According to HSE06 hybrid DFT, orthorhombic Pt5Ga3 [Pbam] (uniaxial strain ∥ [001]: -2%) has a volume of 15 Å³ per atom. When unstrained Pt5Ga3 (Cmmm) is measured, the volume is 14.74 Å³/atom (diffraction).
At the HSE06 hybrid DFT level, rhombohedral KNa2YCl6 [R3] (under biaxial strain of +3% in the (0001) plane) shows a theoretical band gap of 6.6 eV.
At the PET-OMat-S (machine-learned potential) level, tetragonal MgMnCu4Zn2 [P4/mmm] (+3% biaxial (100) strain at constant perpendicular cell length) shows an energy relative to the unstrained cell of 16.26 meV/atom and a mean in-plane stress, positive in tension of 5.940 GPa.
At the MACE-MPA-0 (machine-learned potential) level, orthorhombic MnPd5 [Amm2] shows a formation energy of -0.1 eV per atom.
According to r2SCAN meta-GGA, orthorhombic LaZn4Ga2 [Cmmm] has a lattice constant a of 4.238 Å, a lattice constant b of 14.11 Å, a lattice constant c of 4.210 Å, a density of 7.125 g/cm³, a mean distance to the nearest neighbour of 2.639 Å and a shortest distance from La to its first shell of neighbours of 3.242 Å.
According to MS2, hexagonal TlCuSe [P6_3/mmc] has a volume of 23 Å³ per atom.
At the r2SCAN meta-GGA level, orthorhombic CaAuO2 [Cmmm] (constrained to the SrAuO2 lattice) shows an elastic Debye temperature of 289.3 K.
According to HSE06 hybrid DFT, tetragonal NaPb2F5 [I4/mmm] has a theoretical smallest direct gap of 5.229 eV.
According to CHGNet 0.3.0 (machine-learned potential), trigonal TlNiAlF6 [P312] has a lowest optical phonon at the zone centre (negative if imaginary) of 43.04 cm⁻¹.
According to rVV10, NbTiMoS6 [P3m1] has a volume of 19 Å³ per atom.
According to r2SCAN meta-GGA, monoclinic ordered YSc0.5Al0.5N2 [C2/m] has a lattice constant a of 10.76 Å, a lattice constant b of 3.254 Å, a lattice constant c of 5.695 Å, a density of 5.165 g/cm³, a mean distance to the nearest neighbour of 2.253 Å and a β of the conventional cell of 99.37 °.
According to r2SCAN meta-GGA, monoclinic PtIrGeSi [Pm] (+1.5% biaxial (010) strain at constant perpendicular cell length) has a mean distance to the nearest neighbour of 2.448 Å, a shortest distance from Pt to its first shell of neighbours of 2.436 Å and a longest distance from Pt to its first shell of neighbours of 3.087 Å.
At the TASK level, tetragonal MnFe3Co [I4mm] (constrained to the MnFe3Pt lattice) shows a density of states within about 0.2 eV of the Fermi level of 0.777 states/eV per atom, a spin polarisation near the Fermi level of -70.12 % and a largest spin moment on one atom of 3.525 μB.
According to SCAN, monoclinic ordered Cs0.4Na0.6Br [C2/m] (remark: doubtful: it includes the strain energy of another functional's geometry) has a formation energy of -2.0 eV per atom.
According to GFN1-xTB (tight binding), spinel ZnGa2O4 [Fd-3m] (+0.5% biaxial strain in the (001) plane) has a volume of 12 Å³ per atom.
According to DFT (PBEsol), Rb4MoS4 [P-43m] has a bulk modulus of 17 GPa.